We ran r2SCAN+rVV10 on monoclinic InGaO<sub>3</sub> in C2/m and found that its computed energy band gap is 2.36 eV. When InGaO3 (C2/m) is measured, the band gap is 3.3 eV (β-Ga2O3 type, approximate).
When Li<sub>2</sub>BaGeSe<sub>4</sub> in I-42m is calculated with DFT-HSE06, the computed energy band gap is 2.27 eV. Measurements on it find a band gap of 2.4 eV (powder).
When CsSiHS in P2<sub>1</sub>/m is calculated with DFT-HSE06, the computed energy band gap is 1.93 eV.
When GeO in P21/c is calculated with DFT-r2SCAN, the computed energy band gap is 1.98 eV.
We ran DFT-r2SCAN on RbPaO<sub>3</sub> in R-3m and found that its computed energy band gap is 3.13 eV.
When rocksalt RbH in Fm-3m is calculated with DFT-HSE06, the computed energy band gap is 3.90 eV. Experimentally, it has an optical gap of 4.91 eV (at an unstated temperature, by optical transmission).
When LiSbO<sub>3</sub> in Pnna is calculated with DFT-r2SCAN, the computed energy band gap is 3.18 eV.
When ZnBeO<sub>2</sub> in Pna2<sub>1</sub> is calculated with DFT-HSE06, the computed energy band gap is 4.77 eV.
When NaGe<sub>2</sub>N<sub>3</sub> in Cc (start: r²SCAN) is calculated with GW (G0W0@r2SCAN), the computed energy band gap is 3.36 eV.
When LiYS2 in R-3m is calculated with DFT-r2SCAN, the computed energy band gap is 2.37 eV.
When Mg<sub>2</sub>Au in Pnma is calculated with DFT-r2SCAN, the computed energy band gap is 0.00 eV.
When Li<sub>2</sub>GeO<sub>3</sub> in Cmc2<sub>1</sub> is calculated with DFT-HSE06, the computed energy band gap is 5.67 eV. When it is measured, the optical gap is 6.0 eV.
When Cs<sub>4</sub>ZnO<sub>3</sub> in Aea2 is calculated with DFT-HSE06, the computed energy band gap is 2.76 eV.
When ScIn(AsO<sub>4</sub>)<sub>2</sub> in P2<sub>1</sub>/c is calculated with DFT-r2SCAN, the computed energy band gap is 3.75 eV.
We ran DFT-r2SCAN on LiLuS2 in R-3m and found that its computed energy band gap is 2.43 eV.
We ran DFT-HSE06 on CuP4Se3Cl in P21/c and found that its computed energy band gap is 2.50 eV.